Computed values

## Ti2CrPt9 (P4/mmm), -3% biaxial strain in (110), no Poisson relaxation
PBEsol results
net spin moment: 0.3 μB/atom

## UGa3 (P4/mmm)
TM results
remark: not the ground state
net spin moment: 0.0 μB/atom

## Li2ReO3 (R-3c)
LDA results
remark: not the ground state
net spin moment: 0.0 μB/atom

## CrNiF6 (R-3)
SCAN+rVV10 results
net spin moment: 0.0 μB/atom

## Fe2Pt5Zn (I4/mmm)
PBEsol results
net spin moment: 0.8 μB/atom

## Ta2Cr2AlC3 (P63/mmc)
PBEsol+SOC results
net spin moment: 0.2 μB/atom

## Fe10CoPd (C2/m), uniaxial [010] strain of +1%
r²SCAN+rVV10 results
net spin moment: 2.5 μB/atom

## Sc4CoCu3 (P4/mmm), biaxially strained by -3.6% in the (001) plane
HSE06 results
net spin moment: 0.1 μB/atom

## Ca2CrSbO6 (C2/m), parallel spin configuration
optB86b-vdW+U results
net spin moment: 0.3 μB/atom
measured: Ca2CrSbO6 (P21/c): saturation moment per atom = 0.236 μB (powder, 5 K, magnetometry)

## Fe3Ni (R-3m)
r2SCAN results
net spin moment: 2.3 μB/atom

## manganous carbonate (P2/c), up-up-down magnetic order
PBEsol results
net spin moment: 0.3 μB/atom

## Ta4Fe5Ge (P4/mmm), fixed V4Fe5Ge cell
LDA results
net spin moment: 0.3 μB/atom

## Mg2Fe3In (R-3m)
MS-PBEl results
net spin moment: 1.2 μB/atom

## PtCo5Al6 (Cmmm), under 8 GPa
r2SCAN results
net spin moment: 0.2 μB/atom

## Y2Mo2O7 pyrochlore
PBEsol results
net spin moment: 0.4 μB/atom

## Ca2IrGaO6 (C2/m)
OFR2 results
net spin moment: 0.2 μB/atom

## Heusler NbCo2Al, uniaxial [001] strain of -1.5%
vdW-DF-cx results
net spin moment: 0.5 μB/atom
measured: unstrained NbCo2Al (L2_1, Fm-3m): saturation moment per atom = 0.338 μB

## RhCoPtAl (Pmmm), spiral order, spins rotating in 120° steps
LDA results
net spin moment: 0.0 μB/atom

## ZnCdMnNbO6 (P1), AFM, alternating (001) planes
r2SCAN results
net spin moment: 0.0 μB/atom

## CrSb3Se6S2 (C2/m)
mBEEF results
net spin moment: 0.2 μB/atom

## nickelous oxide (R-3m), uniaxial [1-100] strain of +0.75%
HSE06 results
net spin moment: 0.0 μB/atom

## GdZrSb (I4/mmm)
LDA (VWN) results
net spin moment: 2.5 μB/atom

## Sc4MnRu (Pmmn)
r2SCAN results
net spin moment: 0.6 μB/atom

## V3FeCo4 (I4/mmm)
r2SCAN results
remark: doubtful
net spin moment: 0.0 μB/atom

## CsInVCl6 (P312), spins up-up-down-down
r²SCANh results
net spin moment: 0.0 μB/atom

## CoPtF6 (P-31c)
r²SCAN+rVV10 results
net spin moment: 0.4 μB/atom

## Ba3CaTi4O10 (I4/mmm)
HSE06 results
net spin moment: 0.0 μB/atom

## Fe2Co3PdNi2 (Cmmm)
HISS results
net spin moment: 1.8 μB/atom

## VBr2I (Ama2), parallel spin configuration
vdW-DF2 results
net spin moment: 0.5 μB/atom

## ZrTiMoO6 (Cm), fixed HfZrMoO6 cell
PBEsol results
net spin moment: 0.2 μB/atom

## TiAlO3 (Pnma)
vdW-DF2 results
net spin moment: 0.2 μB/atom

## CoPdAu2In (P3m1), uniaxial [0001] strain of -2%
r2SCAN results
net spin moment: 0.0 μB/atom